Computed values

cubic SiSn in Fm3̄m by TPSS (remark: doubtful: it includes the strain energy of another functional's geometry) -> formation energy 0.33 eV per atom
rhombohedral Pb₂HfTiO₆ in R3m by LAK -> hole mass (harmonic mean over directions) 0.701 m_e
TaSeS, sheet by PBEsol -> density of states within about 0.2 eV of the Fermi level 0.767 states/eV per atom
tetragonal TiSiO₄ in I4̄ by optB88-vdW (remark: doubtful: it relaxed to a cell whose proportions differ from the given one's by over 8%) -> bulk modulus 13 GPa
W3MoS8 in Imm2 by PET-MAD-S 1.6+D3(BJ) (machine-learned potential) -> volume 17.9 Å³ per atom
rhombohedral SeICl in R3̄ by RPBE+D3 -> hole mass (harmonic mean over directions) 0.927 m_e
Cr in Im-3m by r²SCAN -> elastic constant C44 99.27 GPa, Poisson's ratio (Hill average) 0.300, longitudinal speed of sound in a polycrystal 7.734 km/s, transverse speed of sound in a polycrystal 4.135 km/s, elastic Debye temperature 614.4 K [experiment: C44 = 100 GPa (bcc, single crystal, 300 K, adiabatic), Poisson's ratio = 0.21 (polycrystal, 295 K), longitudinal speed of sound = 6.61 km/s (at 293 K), transverse speed of sound = 4000 m/s (polycrystal), Debye temperature = 630 K (calorimetric, low-temperature limit)]
SnSiO4 in P-421m by PBE (remark: without LO-TO splitting) -> highest zone-center phonon frequency 816 cm⁻¹
Y2Pd2SiTe in R3m by LAK (remark: doubtful: it includes the strain energy of another functional's geometry) -> formation energy -0.90 eV per atom
rhombohedral Bi₂RuFeO₆ in R3, uniaxial [0001] strain of +1.5% by PBE -> volume 12.9 Å³ per atom
orthorhombic Fe₂CoNi₃B₆ in Amm2, -2.25% biaxial strain parallel to (010) by PBEsol -> volume 7.6 Å³ per atom
monoclinic ZrHf₂IrSi₄ in Pm by PBEsol -> density of states within about 0.2 eV of the Fermi level 0.375 states/eV per atom
rhombohedral Nb₂CN in R3̄m, under uniaxial strain of +1.6% in the [0001] direction, other dimensions fixed by WC -> computed band gap 0.00 eV
ε-FeSi in P2₁3, at a pressure of 8 GPa by PBE -> lowest optical phonon at the zone centre (negative if imaginary) 215.7 cm⁻¹
orthorhombic GaAlAs₂ in Pmn2₁ by PBEsol -> volume 22.8 Å³ per atom
SnGeSeTe, free-standing 2D crystal, -1.6% uniaxial strain along the shortest lattice vector by LDA -> computed smallest direct gap 0.729 eV
trigonal FeCo₃Ni₂ in P3m1 by EAM (force field) -> elastic constant C44 52.79 GPa, Poisson's ratio (Hill average) 0.335, longitudinal speed of sound in a polycrystal 5.308 km/s, transverse speed of sound in a polycrystal 2.643 km/s, elastic Debye temperature 395.5 K
rhombohedral Mg₃Zn₄O₇ in R3m, 29% unlike-species pairs, R3m ordering by PBE+D3 -> mean electron effective mass 0.24 electron masses
monoclinic AuInBr₄ in C2/m by PBE+D3(BJ) -> formation energy -0.65 eV per atom
orthorhombic W₂MoVS₈ in Pmm2, -1.5% biaxial strain parallel to (010) by LDA -> volume 16.2 Å³ per atom
HfMoSe3Te in P3m1, +1% biaxial strain in the (0001) plane by LDA -> density of states within about 0.2 eV of the Fermi level 0.352 states/eV per atom
NaCl-type HfC by PBEsol -> bulk modulus 255 GPa [experiment: bulk modulus = 243 GPa (rock salt, single crystal, from measured single-crystal elastic constants)]
monoclinic HfTiO₄ in P2₁/m by MACE-MPA-0 (machine-learned potential) -> formation energy -3.40 eV per atom [experiment: HfTiO4 (orthorhombic alpha-PbO2 type, disordered, Pbcn): formation enthalpy = -2034 kJ/mol, or -3.513 eV/atom (powder, 298 K, oxide-melt solution calorimetry with tabulated oxide enthalpies)]
tetragonal La₂GaScO₆ in P4/mmm, at a pressure of 5 GPa by MACE-MPA-0 (machine-learned potential) -> volume 12.4 Å³ per atom